DFT results

Q: What does r2SCAN meta-GGA give for D022 TaPd3?
A: The lattice constant a is 3.895 Å and the lattice constant c is 8.004 Å.
In experiments on it, a = 3.88, c = 7.978 Å (diffraction).

Q: What does DFT (PBEsol) give for TaPd8 (space group I4/mmm) (remark: without LO-TO splitting)?
A: The top optical phonon is 219 cm⁻¹.

Task: estimate the DFT (PBEsol) result for a Fe_i⁰ center in ThFe2Si2 (space group No. 139) (relative to the pure elements, supercell of 25 atoms).
Answer: defect formation energy 2.13 eV

Task: estimate the vdW-DF-cx result for V2Mn4GeSi (space group P4/mmm).
Answer: density of states within about 0.4 eV of the Fermi level 0.808 states/eV per atom, spin polarisation near the Fermi level -15.49 % and largest spin moment on one atom 0.267 μB

Task: estimate the HSEsol result for a Ta_Zr center in ZrRhZnIn (space group No. 216) (site fraction 1/8).
Answer: density of states within about 0.4 eV of the Fermi level 0.198 states/eV per atom

Q: What does vdW-DF-C09 give for Na2CrF4 (space group No. 14)?
A: The largest spin moment on one atom is 3.667 μB.

Task: estimate the DFT-LDA result for NbMoSe4 (space group No. 12) (remark: doubtful: it includes the strain energy of another functional's geometry).
Answer: energy of formation -0.78 eV per atom

Q: What does DFT (PBEsol) give for the RuCo5Al6(010) surface (space group No. 65) (12.1 Å slab)?
A: The work function is 4.91 eV.

Q: What does vdW-DF-C09 give for the La2AuP2O(110) surface (space group No. 12) (8.0 Å slab)?
A: The calculated band gap is 0.44 eV.

Task: estimate the AM05 result for a Ge_C center in Zr4RuAlC2 (space group No. 187) (site fraction 1/8) (remark: doubtful: it includes the strain energy of another functional's geometry).
Answer: substitution energy 2.91 eV

Task: estimate the DFT-LDA result for AlB2-type TiB2.
Answer: density of states within about 0.2 eV of the Fermi level 0.140 states/eV per atom

Q: What does WC give for the Pd2Au3Sn2(100) surface (space group No. 12) (9.2 Å slab)?
A: The work function is 4.60 eV.

Q: What does DFT-LDA give for the Ca3Mg2Al(110) surface (space group No. 123) (8.1 Å slab)?
A: The work function is 3.37 eV.

Q: What does MACE-MPA-0 (machine-learned potential) give for MgCu2SiTe3S (space group No. 7)?
A: The transverse speed of sound in a polycrystal is 1.967 km/s and the elastic Debye temperature is 221.4 K.

Task: estimate the r2SCAN meta-GGA result for Zr2PdSb3 (space group No. 115).
Answer: lattice constant a 3.955 Å and lattice constant c 8.648 Å

Q: What does HSE06+D3 give for TiMo2S3Se3 (space group No. 8)?
A: The volume is 19.3 Å³ per atom.

Q: What does HSE06 hybrid DFT give for a neutral F vacancy in RbK2H2F (space group I4/mmm) (30-atom cell, from the pure elements) (remark: doubtful: it includes the strain energy of another functional's geometry)?
A: The defect formation energy is 6.28 eV.

Q: What does HSE06 hybrid DFT give for the Sr2MnTeO6(100) surface (space group No. 87) (8.4 Å slab) (remark: not the ground state; doubtful: the run may have ended in a false, metastable or unconverged electronic or spin state)?
A: The calculated band gap is 0.00 eV.

Q: What does DFT (PBEsol) give for Ca5GaGe2 (space group No. 140)?
A: The density of states within about 0.4 eV of the Fermi level is 0.647 states/eV per atom.

Q: What does r2SCAN meta-GGA give for a W_Ta center in TaSi2 (space group No. 151) (site fraction 1/9)?
A: The density of states within about 0.4 eV of the Fermi level is 0.278 states/eV per atom.

Q: What does rev-vdW-DF2 give for a S_P center (site 3 of 4) in ordered Ga0.4Al0.6P0.8Sb0.2 (space group No. 44) (site fraction 1/12)?
A: The calculated widest gap near the Fermi level is 0.632 eV and the calculated gap between filled and empty levels is 0.000 eV.

Task: estimate the r2SCAN meta-GGA result for a V_Se⁰ center in CdZn5S3Se3 (space group No. 146) (relative to the pure elements, supercell of 24 atoms).
Answer: defect formation energy 3.15 eV

Q: What does DD-PBE0 give for a Nb_Si center in SiN2 (space group No. 205) (site fraction 1/16) (remark: doubtful)?
A: The calculated widest gap near the Fermi level is 2.047 eV.

Task: estimate the PET-OMat-S (machine-learned potential) result for ordered CdGeP0.5As0.5Bi (space group No. 5).
Answer: energy of formation 0.08 eV per atom